Calculated properties

MACE-MPA-0 (machine-learned potential) run on TaNiSi [F-43m], under 5 GPa pressure (remark: without LO-TO splitting) finished: ω_max(Γ) = 323 cm^-1
PBEsol run on BaSrPdZn [R3m] (remark: without LO-TO splitting) finished: ω_max(Γ) = 178 cm^-1
r²SCAN run on In4LiI5 [R-3m], with the lattice vectors of Ag4LiI5 finished: lowest zone-center optical phonon frequency (negative if imaginary) = 44.74 cm^-1
r²SCAN run on Sc7In [Fm-3m] finished: ρ_calc = 3.670 g/cm³, mean distance to the closest neighbouring atom = 3.251 Å, a-axis lattice constant = 9.195 Å, mean distance between the scandium site and the 12 closest atoms = 3.251 Å
LDA run on ZrHf2S2Se4 [P3m1] finished: ΔH_f = -1.45 eV atom⁻¹
rVV10 run on WSTe [P-3m1] finished: electronic density of states near the Fermi level (within about 0.2 eV) = 0.372 states/eV per atom
PET-OMat-S (machine-learned potential) run on NaAgLiSb [P63mc], +1% biaxial strain in the (0001) plane, other dimensions held finished: strain energy = 1.137 meV atom⁻¹, average in-plane stress (tensile positive) = 0.783 GPa
MACE-MPA-0+D3(BJ) (machine-learned potential) run on NaFeO6Cl [P312] (remark: doubtful: it relaxed to a cell whose proportions differ from the given one's by over 8%; without LO-TO splitting) finished: ω_max(Γ) = 657 cm^-1
r²SCAN run on InAl2GaSb4 [I-4] finished: ρ_calc = 4.917 g/cm³, mean distance to the closest neighbouring atom = 2.690 Å, a-axis lattice constant = 6.257 Å, c-axis length = 12.52 Å, Al–neighbour distance averaged over the 4 closest atoms = 2.677 Å, Ga–neighbour distance averaged over the 4 closest atoms = 2.673 Å
PBEsol run on TiTaW6 [Amm2] finished: bulk modulus B = 280 GPa
PBEsol run on ScCu2Ga [P4/mmm] finished: Debye temperature derived from elastic moduli = 263.1 K
HSE06+D3(BJ) run on ZrSe3 [P21/m], (001) plane strained biaxially by +3% finished: cell volume per atom = 23.4 Å³/atom; vs lab value: unstrained ZrSe3 (P21/m): volume = 23.89 Å³/atom (diffraction)
PET-OMat-S (machine-learned potential) run on ZrTiPtSe6 [P3m1] (remark: doubtful: it includes the strain energy of another functional's geometry) finished: ΔH_f = -0.93 eV atom⁻¹
r²SCAN run on ordered Sc0.5Al0.5N [Pmmm] (remark: without LO-TO splitting) finished: ω_max(Γ) = 774 cm^-1
SOGGA run on YNi2Zn3 [P6/mmm] finished: electronic density of states near the Fermi level (within about 0.2 eV) = 0.636 states/eV per atom
optB88-vdW run on TiPd [P4/nmm] finished: mean Fermi velocity ⟨v_F⟩ = 2.605 10⁵ m/s
r²SCAN run on LaY2C3O9F3 [Amm2] (remark: doubtful) finished: hole effective mass (harmonic mean over directions) = 2.433 mₑ
HISS+SOC run on Cs2SrF4 [I4/mmm], (001) plane strained biaxially by -0.5% finished: theoretical energy gap = 8.64 eV
SevenNet-l3i5 (machine-learned potential) run on ZnO [I4/m] finished: ΔH_f = -1.35 eV atom⁻¹; vs lab value: ZnO (wurtzite, P63mc): formation enthalpy = -83.2 kcal/mol
SevenNet-l3i5 (machine-learned potential) run on CrNiP [P-62m] finished: ΔH_f = -0.56 eV atom⁻¹
mBEEF run on RuPt [Pm-3m], on the lattice of RuAl finished: electronic density of states near the Fermi level (within about 0.2 eV) = 1.145 states/eV per atom, mean Fermi velocity ⟨v_F⟩ = 4.821 10⁵ m/s
HLE16 run on AlGeSe [R-3m] finished: electron effective mass m* = 0.17 mₑ
PBEsol run on trigonal BaSi2 finished: electronic density of states near the Fermi level (within about 0.2 eV) = 0.364 states/eV per atom, mean Fermi velocity ⟨v_F⟩ = 5.924 10⁵ m/s, Voigt–Reuss–Hill shear modulus = 39.87 GPa, Hill Young's modulus E_H = 97.25 GPa, elastic constant C11 = 119.9 GPa, elastic constant C12 = 36.86 GPa
r²SCAN run on BaIBr [Pnma] (remark: without LO-TO splitting) finished: ω_max(Γ) = 122 cm^-1